Calculated properties

crystal	symmetry	case	measured	functional	remark	result
rhombohedral Sc₂C₃N₆	R3̄c	at p = 10 GPa	-	r2SCAN	-	mean atomic volume 12 Å^3/atom
rhombohedral ordered Mg₀.₄Zn₀.₆S₀.₄Te₀.₆	R3m	uniaxially strained by -1% along [11̄00]	-	HSE06	-	mean atomic volume 27 Å^3/atom
rhombohedral CoPdS₃	R3c	-	-	r2SCAN	-	near-Fermi-level density of states (DOS, window half-width ≈ 0.2 eV) 0.605 states/eV per atom
tetragonal Eu₂Zn₇Al	P4̄m2	uniaxially strained by +2% along [110]	-	PBEsol+SOC	-	largest local spin magnetic moment μ_spin 6.442 Bohr magnetons; maximum absolute local orbital moment 0.473 Bohr magnetons
A15 V₃Pd	-	uniaxially strained by +1.5% along [111]	unstrained V3Pd (Pm-3n): volume 14.07 Å³/atom (diffraction)	r2SCAN	-	mean atomic volume 14 Å^3/atom
orthorhombic SrYAgSe₃	Cmcm	(100)-plane biaxial strain: +1.5%	-	HSE06	-	calculated Eg 2.2 eV
wolframite-type MgWO₄	-	uniaxially strained by +1.5% along [100]	-	PBEsol	-	distance from tungsten to the furthest atom in its first coordination sphere 2.123 Å; average Poisson strain -0.441 %
tetragonal Mg₂BiI	P4/mmm	-	-	PBEsol	-	ΔHf -0.5 eV/atom
monoclinic ordered Mg₀.₇₅Zn₀.₂₅Ge₂O₅	Pm	-	-	r2SCAN	-	direction-averaged hole mass mh (harmonic mean) 2.063 m_0; median optical transition energy 11.03 eV
orthorhombic SrBrCl	Cmmm	-	-	PBEsol	without LO-TO splitting	highest Γ-point phonon frequency 218 cm^-1
Ni3Pd6Sn2Bi	P3m1	-	-	HSE06	-	calculated Eg 0.0 eV
monoclinic MnCo₄Pt	P2/m	uniaxially strained by +4.5% along [100]	-	PBEsol+DMFT	-	largest paramagnetic-state d-shell local moment at long times 3.282 Bohr magnetons; largest instantaneous d-shell moment m_inst 3.513 Bohr magnetons